First-principles data

Compound	Space group	System	Functional	Remark	Result	measured
Nb4Mo	I4/m, #87	-1% biaxial strain in the (001) plane	GGA-PBEsol	-	lowest q = 0 optical phonon frequency ν_opt (minus sign if imaginary) 166.7 cm^-1	-
Sn2SiS2Se4	P3m1, #156	at 1 GPa	HISS	-	calculated band gap Eg 1.06 eV	-
monoclinic wolframite-type copper tungstate	-	-	HSE	not the ground state	volume per atom 11.0 A^3/atom	CuWO4 (P-1): volume = 11.10 Å³/atom (diffraction)
NbAuAl	P-6m2, #187	-	r²SCAN	-	room-temperature resistivity 70.9 μΩ·cm	-
Sc2NiZn	P4/mmm, #123	-	MS0	-	volume per atom 17.2 A^3/atom	-
ZrAuGa	F-43m, #216	-	HSE	-	bulk modulus B 129 GPa	-
CsTiO6Br	P312	-	r²SCAN+D3(BJ)	-	conduction-band effective mass 0.78 m₀	-
BaNbAuAs2	I-4m2, #119	on the lattice of BaNbNiAs2	AM05	-	electronic density of states near the Fermi level (within about 0.2 eV) 0.892 states/eV per atom	-
Cd2Be3S3Se2	R3m, #160	-	PET-MAD-S 1.6 (machine-learned potential)	-	Hill shear modulus 31.69 GPa; VRH-averaged elastic modulus E 82.14 GPa; second-order elastic constant C11 100.6 GPa; second-order elastic constant C12 40.93 GPa; second-order elastic constant C13 41.71 GPa; second-order elastic constant C33 169.2 GPa	-
MoC	Cmcm	-	HISS	-	volume per atom 10.9 A^3/atom	-
Ga4AlPAs4	R3m, #160	-0.75% biaxial strain in the (0001) plane	GGA-PBEsol	-	volume per atom 21.9 A^3/atom	-
V5MoN6	P-62m, #189	-	GGA-PBEsol	-	E_f -1.26 eV per atom	-
TaMoW2	P2/m	-	SevenNet-0 (machine-learned potential)	-	E_f -0.20 eV per atom	-
ZrTi2O6	Cm, #8	at 10 GPa	r²SCAN+D3(BJ)	-	volume per atom 10.9 A^3/atom	-
In2S2BrI	Cm	-	PET-OMat-S+D3(BJ) (machine-learned potential)	-	E_f -0.78 eV per atom	-
InGa2Al2As5	I-4m2	+3% uniaxial strain along [110], other dimensions held	HSE	without LO-TO splitting	maximum zone-center phonon frequency (no LO-TO splitting) 373 cm^-1	-
Ca6Sn2O	Fm-3m, #225	-	GGA-PBEsol	-	Hill shear modulus 37.50 GPa; VRH-averaged elastic modulus E 87.40 GPa; second-order elastic constant C11 84.77 GPa; second-order elastic constant C12 22.89 GPa; second-order elastic constant C44 42.65 GPa; Hill-averaged Poisson ratio 0.165	-
Ga3AlAs4	R3m	-	GGA-PBEsol	-	lowest q = 0 optical phonon frequency ν_opt (minus sign if imaginary) 48.63 cm^-1; orientation-averaged phonon thermal conductivity at 300 K 29.15 W/mK; lattice thermal conductivity κ⊥ (normal to c) at 300 K 31.68 W/mK; direction-averaged lattice contribution to the thermal conductivity at 300 K with every element isotopically pure 29.57 W/mK	-
TaNb3C2Sb2	P3m1	-	GGA-PBEsol	-	bulk modulus B 192 GPa	-
BaPb3Se4	Cmmm, #65	-	GGA-PBEsol	without LO-TO splitting	maximum zone-center phonon frequency (no LO-TO splitting) 151 cm^-1	-
Ti3Rh	Pm-3m, #221	-	TASK	-	electronic density of states near the Fermi level (within about 0.2 eV) 1.328 states/eV per atom; average vF 2.782 10⁵ m/s	-
Au2CuSn	R3m, #160	-	HSE	-	second-order elastic constant C13 66.35 GPa; second-order elastic constant C33 131.6 GPa; second-order elastic constant C44 3.83 GPa; Hill-averaged Poisson ratio 0.452; polycrystalline longitudinal elastic wave velocity vl 2.850 km s⁻¹; S-wave velocity of the polycrystalline material 0.846 km s⁻¹	-
CaLa2PtAl3Ge2	Amm2	-	GGA-PBEsol	-	room-temperature resistivity 94.8 μΩ·cm	-
MoPt2	I4/mmm, #139	-	GAM	doubtful: the average over energy may be far from the value at the Fermi level itself, and can even change the other way	electronic density of states near the Fermi level (within about 0.2 eV) 0.890 states/eV per atom	-
F (fluorine)	Fmmm, #69	-	HSE06+D3	-	lowest q = 0 optical phonon frequency ν_opt (minus sign if imaginary) -47.17 cm^-1	-
In2Al4P3As3	P3m1, #156	+1% biaxial strain in the (0001) plane	vdW-DF3-opt1	-	calculated band gap Eg 0.83 eV	-
PdIn2	P4/mmm	-	r²SCAN	-	bulk resistivity × MFP, basal plane 11.28 10⁻¹⁶ Ω m²; out-of-plane (c-axis) ρλ product 10.00 10⁻¹⁶ Ω m²	-
SrLaAg2Pb2	P-3m1, #164	-	GGA-PBEsol	-	second-order elastic constant C33 50.71 GPa; second-order elastic constant C44 21.57 GPa; Hill-averaged Poisson ratio 0.253; polycrystalline longitudinal elastic wave velocity vl 3.052 km s⁻¹; S-wave velocity of the polycrystalline material 1.755 km s⁻¹; Debye temperature ΘD from the average sound velocity 192.2 K	-
Ca2AuGa3	Cm, #8	-2.4% uniaxial strain along [001], other dimensions held	MACE-MPA-0 (machine-learned potential)	without LO-TO splitting	maximum zone-center phonon frequency (no LO-TO splitting) 182 cm^-1	-
wolframite-type gallium niobate	-	-	PET-MAD-S 1.6 (machine-learned potential)	without LO-TO splitting	maximum zone-center phonon frequency (no LO-TO splitting) 805 cm^-1	-
Gd2Si2O7	C2/m	-	BEEF-vdW	-	magnetization M 1.27 Bohr magnetons per atom	-
Cd2HgTe3	P-4m2, #115	-	r²SCAN	-	unit cell dimension a 4.646 Å; c-axis length 19.65 Å; density ρ 6.330 g/cm3; mean nearest-neighbour (NN) spacing 2.840 Å	-